Calculated properties

## YCuZn [C2/m, #12]
MACE-MPA-0 (machine-learned potential) results
mean atomic volume: 19.1 Å3/atom

## Cs$_{2}$P$_{2}$SO$_{5}$ [Imm2, #44], -1% biaxial strain in the (001) plane
HSE06+BSE results
ground-state direct-exciton binding energy: 2.439 eV
n$_{BSE}$(589 nm): 1.694

## ZrS2 [P63mc]
r²SCAN+D3(BJ) results
density ρ: 3.743 g/cm³
mean distance to the closest neighbouring atom: 2.563 Å
length of lattice vector a: 3.673 Å
lattice parameter c: 11.80 Å
average nearest-neighbor distance around Zr (CN = 6): 2.563 Å
measured: ZrS2 (C6 (CdI2 type), P-3m1): density 3.87 g/cm³ (298 K)

## tetragonal PdO, +2% uniaxial strain along [001]
DFT (LDA) results
mean atomic volume: 12.0 Å3/atom
measured: unstrained PdO (P42/mmc): volume 12.23 Å³/atom (diffraction)

## VNb$_{2}$ [I4/mmm, #139]
hybrid DFT (HSE06) results
remark: without LO-TO splitting
top zone-centre optical mode: 204 1/cm

## TaW$_{2}$MoP$_{4}$ [C2, #5]
DFT (r2SCAN) results
length of lattice vector a: 7.216 Å
unit-cell edge length b: 5.634 Å
lattice parameter c: 6.510 Å
density ρ: 10.81 g/cm³
mean distance to the closest neighbouring atom: 2.460 Å
lattice angle β of the conventional cell: 116.9 °

## Ni2InSn [P-6m2]
BEEF-vdW results
DOS within ~0.4 eV of E$_{F}$: 0.555 states/eV per atom

## LiGa$_{2}$Ge [P4/mmm, #123]
DFT-PBEsol results
minimum optical phonon frequency ω$_{min}$ at the Γ point (imaginary modes negative): 78.88 1/cm

## La$_{2}$HfO$_{5}$ [Cmcm, #63]
DFT-PBEsol results
enthalpy of formation: -3.47 eV atom⁻¹

## Y2TeSeF2 [C2/m]
PET-MAD-S 1.6 (machine-learned potential) results
Hill shear modulus: 30.11 GPa
VRH-averaged elastic modulus E: 78.51 GPa
maximum zone-centre vibrational frequency of the computational cell: 430.0 1/cm
enthalpy of mixing ΔH$_{mix}$ from the R-3m end members YSeF and YTeF: 3.627 meV atom⁻¹
Voigt-Reuss-Hill Poisson ratio ν$_{VRH}$: 0.304
polycrystalline longitudinal sound velocity: 4.559 km/s

## AlIn$_{3}$Te$_{4}$ [Pm-3m, #221]
PBEsol+D3(BJ) results
DOS within ~0.4 eV of E$_{F}$: 0.377 states/eV per atom
maximum zone-centre vibrational frequency of the computational cell: 147.9 1/cm
enthalpy of mixing ΔH$_{mix}$ from the Fm-3m end members InTe and AlTe: 27.24 meV atom⁻¹

## Ba$_{4}$Te$_{3}$O [Pm-3m, #221]
PBEsol+D3(BJ) results
theoretical band-gap energy: 0.95 eV

## Y$_{4}$LiZn [P4/mmm, #123]
DFT (r2SCAN) results
density ρ: 4.335 g/cm³
mean distance to the closest neighbouring atom: 3.137 Å
length of lattice vector a: 3.614 Å
lattice parameter c: 12.55 Å
⟨d⟩ from the Li site to its 8 NNs: 3.186 Å

## AsOF [P-1], at 4 GPa
r²SCAN+D3(BJ) results
minimum optical phonon frequency ω$_{min}$ at the Γ point (imaginary modes negative): -263.4 1/cm

## In$_{2}$GaAl$_{3}$As$_{6}$ [P31m, #157]
TASK results
theoretical lowest direct band-gap energy E$_{dir}$: 1.824 eV

## Ca$_{4}$SeTe$_{3}$ [R3m, #160]
PET-OMat-S (machine-learned potential) results
mean atomic volume: 42.5 Å3/atom

## Co$_{2}$NiCu$_{3}$Sn$_{6}$ [R-3, #148], at 8 GPa
hybrid DFT (HSE06) results
mean atomic volume: 16.5 Å3/atom

## PdNi$_{2}$Ga [P4/mmm, #123], +1.6% biaxial strain in the (110) plane
MS-PBEl results
DOS within ~0.2 eV of E$_{F}$: 0.520 states/eV per atom
Fermi velocity averaged over the Fermi surface: 3.205 10⁵ m/s
spin polarization ratio near the Fermi energy: -59.98 %
largest on-site spin moment: 0.512 Bohr magnetons
strain energy: 6.007 meV atom⁻¹
average in-plane stress (σ$_{xx}$ + σ$_{yy}$)/2 (tensile > 0): 5.044 GPa

## ScRhZn$_{4}$ [F-43m, #216], -1.2% uniaxial strain along [001]
sX-LDA results
theoretical band-gap energy: 0.19 eV

## BaLaPd$_{2}$P$_{2}$ [P-3m1, #164], at 6 GPa
hybrid DFT (HSE06) results
mean atomic volume: 21.2 Å3/atom

## GeC [P-6m2], -2% biaxial strain in the (0001) plane
GFN1-xTB (tight binding) results
remark: without LO-TO splitting
top zone-centre optical mode: 923 1/cm

## Mo$_{2}$RhS$_{2}$Se$_{4}$ [P3m1, #156]
optB88-vdW results
DOS within ~0.2 eV of E$_{F}$: 0.298 states/eV per atom

## Mo3WC4 [Cm]
hybrid DFT (HSE06) results
enthalpy of formation: 0.32 eV atom⁻¹

## Cd$_{2}$Hg$_{3}$S$_{5}$ [R3m, #160]
hybrid DFT (HSE06) results
mean atomic volume: 25.8 Å3/atom